crystal, space group, case, method, remark, result, measured
Pt2SrB2C, I4/mmm, -, PBEsol, -, density of states within about 0.2 eV of the Fermi level 0.145 states/eV per atom; shear modulus (Hill average) 78.39 GPa; Young's modulus (Hill average) 206.1 GPa; elastic constant C11 261.1 GPa; elastic constant C12 161.2 GPa; elastic constant C13 126.4 GPa, -
Ga6Sr4O12Te, I-43m, -, PBEsol, without LO-TO splitting, highest zone-center phonon frequency 792 cm⁻¹, -
Al5Ba, P6/mmm, -, r2SCAN, -, resistivity at 300 K 22.5 μΩ cm, -
Pd4NiCoFe2P4, I-42m, applied [100]–[001] shear of +6.75%, HSE06, -, computed band gap 0.00 eV, -
SrSbPO6, P312, with the lattice vectors of SrSbAsO6, HISS, -, computed smallest direct gap 5.793 eV, -
TlSbTeO6, P312, -, PBEsol, -, formation energy -1.22 eV per atom, -
AlCo2Si2, P-3m1, +1% equibiaxial strain in (0001), MS-PBEl, -, "density of states within about 0.2 eV of the Fermi level 0.307 states/eV per atom; energy relative to the unstrained cell 2.611 meV/atom; mean in-plane stress, positive in tension 3.631 GPa", -
TaNb2Ge6, C222, -, PET-OMat-S (machine-learned potential), -, shear modulus (Hill average) 92.64 GPa; Young's modulus (Hill average) 229.3 GPa; Poisson's ratio (Hill average) 0.238; longitudinal speed of sound in a polycrystal 5.474 km/s; transverse speed of sound in a polycrystal 3.211 km/s; elastic Debye temperature 416.5 K, -
NiCoY2B2N2, P-4m2, -, PBEsol, -, lowest optical phonon at the zone centre (negative if imaginary) 152.2 cm⁻¹; resistivity from phonons at 300 K (in the basal plane) 23.38 μΩ cm; resistivity from phonons at 300 K (along c) 17.36 μΩ cm; electron-phonon coupling constant λ 0.433; electrons' mean free path at 300 K 8.009 nm, -
half-Heusler SnAuSc, -, -, HSEsol, -, computed band gap 0.30 eV, -
NbTaLa2S8, C2, -, MS2, doubtful: it includes the strain energy of another functional's geometry, formation energy -1.50 eV per atom, -
Bi4TeSe5, Cm, -, LDA, -, lowest optical phonon at the zone centre (negative if imaginary) 41.35 cm⁻¹, -
Ga2InAlO6, Cm, -, SCAN+rVV10, -, formation energy -2.27 eV per atom, -
Ga4InMgO8, F-43m, -, PBEsol, -, formation energy -1.91 eV per atom, -
B2NP, P3m1, -1.5% equibiaxial strain in (11-20), r2SCAN, -, strain normal to the (11-20) plane 0.504 %, -
ScCsS2, C2/c, -, LDA, doubtful: it includes the strain energy of another functional's geometry, formation energy -1.81 eV per atom, -
LuWO4, Cmmm, -, PET-OMat-S (machine-learned potential), without LO-TO splitting, highest zone-center phonon frequency 785 cm⁻¹, -
GaAl4NPAs3, Cm, -, r2SCAN, -, formation energy -0.60 eV per atom, -
Zn2Cd3STe4, Cm, -1.2% equibiaxial strain in (010), PET-MAD-S 1.6 (machine-learned potential), without LO-TO splitting, highest zone-center phonon frequency 289 cm⁻¹, -
Co2KP2, I4/mmm, -, SevenNet-0 (machine-learned potential), without LO-TO splitting, highest zone-center phonon frequency 353 cm⁻¹, -
W2IrCo, P4/mmm, -, BEEF-vdW, -, "density of states within about 0.2 eV of the Fermi level 0.626 states/eV per atom; mean Fermi velocity 4.874 10⁵ m/s; Drude plasma energy (mean over directions) 6.013 eV; Drude plasma energy (in the basal plane) 6.465 eV; Drude plasma energy (along c) 4.989 eV; resistivity times mean free path, ρλ (mean over directions) 8.579 10⁻¹⁶ Ω m²", -
BaTl2Te4, P4/nbm, -, PBEsol, -, formation energy -0.55 eV per atom, -
AlGa2P2As, I-4m2, -, PBEsol, -, transverse speed of sound in a polycrystal 3.437 km/s; elastic Debye temperature 411.8 K, -
Cu2Zn3V, P4/mmm, -, LDA, -, density of states within about 0.2 eV of the Fermi level 0.426 states/eV per atom, -
Mo6V, R-3m, -, r2SCAN+D3(BJ), -, volume 15.1 Å³ per atom, -
Al3GaN4, P-4m2, -, optB88-vdW, -, computed smallest direct gap 3.551 eV, "Al0.75Ga0.25N (alloy, wurtzite, P63mc): band gap = 5.25 eV (film, 300 K, deep-UV photoluminescence)"
AlInP2, P-4m2, +2% equibiaxial strain in (001), vdW-DF2, -, volume 25.2 Å³ per atom, -
AlIr, P4/mmm, -, PBEsol, doubtful: two programs disagree under PBEsol, refractive index at 193 nm 2.570; extinction coefficient at 193 nm 1.356, -
Cu2NaPSe4, I-42m, -, r2SCAN, -, hole mass (harmonic mean over directions) 0.764 m_e; highest zone-centre vibration of the computed cell 383.6 cm⁻¹, -
NiRuSc2, P4/mmm, -, HSE06, doubtful, mean Fermi velocity 5.204 10⁵ m/s, -
Ti3S5O, P31m, -, r2SCAN+rVV10, doubtful: it includes the strain energy of another functional's geometry, energy of mixing from TiS2 and TiO2 in the P-3m1 structure 21.40 meV/atom, -
In2B3N5, I-4m2, -, r2SCAN0, -, computed band gap 2.79 eV, -